Compound; Space group; System; observed; Functional; Remark; Result
BaAlCuS3; Cmcm; -; -; DFT-PBEsol; -; calculated smallest direct gap 0.762 eV
PdNi2Si2; I4/mmm; -; -; DFT (r2SCAN); -; "lattice constant a 3.594 Å; lattice constant c 10.04 Å; density 7.166 g/cm³; mean distance to the nearest neighbour 2.368 Å; shortest distance from Si to its first shell of neighbours 2.264 Å; longest distance from Si to its first shell of neighbours 2.268 Å"
zinc dichloride; -; isolated sheet, in-plane strain: +0.75%, biaxial; -; DFT-PBEsol; -; calculated smallest direct gap 4.608 eV
Ga5Sb2AsS3; Pmm2; -; -; DFT (r2SCAN); -; "density 4.472 g/cm³; mean distance to the nearest neighbour 2.361 Å; lattice constant a 4.027 Å; lattice constant b 12.07 Å; lattice constant c 5.828 Å; mean distance from the S site to its first shell of neighbours 2.340 Å"
Ru3Ge; Pm-3m; -; -; MS2; -; "density of states within about 0.2 eV of the Fermi level 1.139 states/eV per atom; mean Fermi velocity 2.807 10⁵ m/s; spin polarisation near the Fermi level 0.78 %; largest spin moment on one atom 0.786 μB"
Ti2AlC MAX phase; -; [0001] axis strained uniaxially by -1%; -; DFT-PBEsol; -; volume 14 Å³/atom
Ge4Sn2STe5; P3m1; -; -; TPSSh; -; calculated smallest direct gap 0.814 eV
SrNi3B; Imma; -; -; MACE-MPA-0 (machine-learned potential); without LO-TO splitting; highest zone-center phonon 532 cm-1
Rb2PdH6; Fm-3m; +1% (001) biaxial strain, out-of-plane dimension fixed; -; DFT-PBEsol; doubtful; electron effective mass 0.72 m_e
Ce2NOCl; P3m1; P3m1 order with 100% unlike pairs; -; DFT-PBEsol; -; volume 19 Å³/atom
CaMn2O5; Pmmn; [001] axis strained uniaxially by +2%; -; hybrid DFT (HSE06); -; magnetic moment 0.0 μB/atom
CdHg3Zn4Se8; P3m1; at the lattice parameters of CdHg3Zn4S8; -; r²SCANh; -; calculated band gap 1.0 eV
VW3C2N2; P3m1; -; -; PET-OMat-S (machine-learned potential); -; lowest optical phonon at the zone centre (negative if imaginary) 87.79 cm⁻¹
Mn2Ge; P63/mmc; [0001] axis strained uniaxially by -3%; -; WC; -; magnetic moment 1.2 μB/atom
KTaO3; Pm-3m; started as Pm-3m; smallest direct gap 4.15 eV (295 K, spectroscopic ellipsometry), shear modulus 124 GPa, Young's modulus 316 GPa, C11 393.6 GPa, C12 102.7 GPa (cubic perovskite, single crystal, Brillouin scattering), C44 109 GPa (at room temperature); hybrid DFT (HSE06); -; "calculated smallest direct gap 4.133 eV; shear modulus (Hill average) 137.8 GPa; Young's modulus (Hill average) 340.2 GPa; elastic constant C11 469.5 GPa; elastic constant C12 85.41 GPa; elastic constant C44 110.1 GPa"
YGaCl6; Fm-3m; -; -; DFT (r2SCAN); -; volume 31 Å³/atom
Ba6MoWO12; R-3; -2% isotropic strain within the (10-10) plane; -; DFT-PBEsol; -; mean in-plane stress, positive in tension -2.391 GPa
C7H5IO2; P21; at a pressure of 1.5 GPa; -; vdW-DF; doubtful; electron effective mass 4.12 m_e
Sc3InGaN5; Imm2; -1.5% isotropic strain within the (001) plane; -; hybrid DFT (HSE06); -; "calculated smallest direct gap 2.112 eV; energy relative to the unstrained cell 7.971 meV/atom; mean in-plane stress, positive in tension -7.438 GPa"
Zr3TiBi4; P3m1; -; -; vdW-DF3-opt1; -; density of states within about 0.2 eV of the Fermi level 0.579 states/eV per atom
NiGeF4; C2/c; -; -; PBE0; -; calculated band gap 5.4 eV
BaZnSb2; P4/nmm; +2.4% isotropic strain within the (001) plane; -; hybrid DFT (HSE06); doubtful; density of states within about 0.2 eV of the Fermi level 0.116 states/eV per atom
Cd2Zn2STe3; R3m; -; -; DFT-PBEsol; -; "shear modulus (Hill average) 16.80 GPa; Young's modulus (Hill average) 45.04 GPa; elastic constant C11 68.24 GPa; elastic constant C12 34.60 GPa; elastic constant C13 32.58 GPa; elastic constant C33 89.08 GPa"
ZrTi2N3; I4/mmm; -; -; hybrid DFT (HSE06); -; calculated band gap 0.0 eV
BFN; Fm-3m; -; -; hybrid DFT (HSE06); not the ground state; magnetic moment 0.5 μB/atom
InCu5Sn2; Pmm2; -; -; DFT-PBEsol; -; formation energy 0.1 eV/atom
VTi2Si2C5; P3m1; +3% isotropic strain within the (11-20) plane; -; MACE-MPA-0 (machine-learned potential); -; "energy relative to the unstrained cell 16.23 meV/atom; mean in-plane stress, positive in tension 7.334 GPa"
lanthanum polonide; Fm-3m; -; -; DFT-PBEsol; without LO-TO splitting; highest zone-center phonon 134 cm-1
In3AuAl3Ge2; P-62m; +2.4% isotropic strain within the (10-10) plane; -; WC; -; density of states within about 0.2 eV of the Fermi level 0.406 states/eV per atom
Co2Pt2Ni3Al7; P4/mmm; -; -; DFT-PBEsol; -; bulk modulus 188 GPa
Ti5Al3; I4/mcm; -; -; DFT-PBEsol; -; volume 16 Å³/atom
Er2CF2; P-3m1; -; -; DFT-PBEsol; -; volume 14 Å³/atom